First-principles data

Crystal  Symmetry  Case  experimental value  Theory  Remark  Result
cubic BaTiO3  Pm-3m  +2% uniaxial strain along [001], other dimensions held  unstrained BaTiO3 (P4mm): electron mass = 6.5 m_e  DFT (PBE)  -  conduction-band effective mass 0.63 mₑ
ZrSiC2  R3m, #160  under uniaxial strain of +1.5% in the [0001] direction  -  DFT (PBEsol)  -  strain energy 2.861 meV per atom; applied uniaxial stress (σ > 0 for tension) 4.646 GPa
TiZrSr3O7  I4mm, #107  -  -  DFT (PBEsol)  -  formation enthalpy -3.23 eV per atom
ordered NaCl0.6Br0.4  Immm, #71  -  -  DFT (PBEsol)  doubtful  m_h* (harmonic average over directions) 1.260 mₑ
alpha-CrSr2O4  -  under 6 GPa  -  DFT (PBEsol)  -  net magnetic moment μ 0.27 μB/atom
Ag2Li3F5  Immm, #71  biaxially strained by +0.8% in the (001) plane  -  DFT (PBEsol)  -  lattice parameter along the a axis 2.896 angstrom; b-axis lattice constant 4.433 angstrom; c lattice constant 16.45 angstrom; calculated density 5.213 g cm⁻³; mean distance to the closest neighbouring atom 2.049 angstrom; shortest Ag–X distance (X in the first shell) 2.321 angstrom
Co2AlO4  Fd-3m  -  -  DFT (PBE)  -  mean atomic volume 10.0 Å³ per atom
IrSbTe  Pca21, #29  -  -  PET-OMat-S+D3(BJ) (machine-learned potential)  -  K_0 139 GPa
Si3CSn2  P3m1, #156  biaxially strained by +4.5% in the (0001) plane  -  rev-vdW-DF2  -  DOS near E_F (about ±0.2 eV) 0.094 states/eV per atom; strain energy 40.06 meV per atom; average in-plane stress (σ_xx + σ_yy)/2 (tensile > 0) 6.333 GPa
HfZr3O8  C222  +3% biaxial strain in the (100) plane  -  DFT (PBE)  -  m_h* (harmonic average over directions) 2.055 mₑ; strain energy 13.29 meV per atom; average in-plane stress (σ_xx + σ_yy)/2 (tensile > 0) 4.884 GPa
CuAu-ordered GaInP2  P-4m2  +2.4% biaxial strain in the (001) plane, other dimensions held  -  DFT (PBEsol)  -  lowest zone-center optical phonon frequency (negative if imaginary) 83.11 cm^-1
Na2TeCl3Br3  R3m, #160  -  -  DFT (PBEsol)  -  conduction-band effective mass 0.44 mₑ
TiCoO3  R-3, #148  -  ordered moment = 3.08 μB (ilmenite, for Co, 1.5 K, neutron powder diffraction)  r2SCAN meta-GGA  -  largest on-site spin moment 2.538 Bohr magnetons
Ta4HfC2N3  R3m, #160  under 8 GPa  -  BLYP  -  DOS near E_F (about ±0.2 eV) 0.286 states/eV per atom
GaSb  -  under uniaxial strain of +0.8% in the [001] direction  -  DFT (PBEsol)  -  lowest zone-center optical phonon frequency (negative if imaginary) 220.5 cm^-1
SnO  Cmc21, #36  -  SnO (P4/nmm): band gap = 0.7 eV  HSE06@PBE  -  calculated bandgap 1.95 eV
GeSnS3Se  P3m1, #156  biaxially strained by -1.5% in the (0001) plane  -  DFT-LDA  -  mean atomic volume 20.6 Å³ per atom
fluorite-type SnO2  Fm-3m  on the lattice of ZrO2  unstrained SnO2 (rutile, P42/mnm): bulk modulus = 218 GPa (K' fixed at 7)  PET-OMat-S (machine-learned potential)  -  K_0 207 GPa
ordered CdS0.2Te0.8  R3m, #160  -  -  DFT (PBEsol)  -  formation enthalpy -0.35 eV per atom
Pb2ZrTiO6  Pmm2  started as Pmm2  -  r2SCAN meta-GGA  doubtful: it includes the strain energy of another functional's geometry  formation enthalpy -2.66 eV per atom
KBiTi2O6  I-42m  -  K0.5Bi0.5TiO3 (alloy, P4mm): optical gap = 3.01 eV (ceramic, direct, (αhν)^2 plot, UV-visible Tauc plot)  HSE06 hybrid DFT  -  calculated bandgap 3.56 eV
MgZnO2  P3m1  +1% biaxial strain in the (0001) plane, other dimensions held  MgZnO2 (alloy, P63mc): band gap = 4.5 eV (film)  HSE06@PBE  -  calculated minimum direct band gap 3.246 eV
defect chalcopyrite Ga2CdSe4  -  biaxially strained by +2% in the (110) plane  unstrained Ga2CdSe4 (I-4): electron mass = 0.14 m_e (single crystal, 13 K, analysis of measured exciton spectra)  DFT (PBEsol)  -  conduction-band effective mass 0.13 mₑ
ordered Si0.5Ge0.5  P63/mmc, #194  -  Si0.5Ge0.5 (diamond-type random alloy, Fd-3m): highest zone-centre phonon = 490 cm⁻¹ (film, 300 K, Raman scattering)  GFN1-xTB (tight binding)  without LO-TO splitting  ω_max(Γ) 390 cm^-1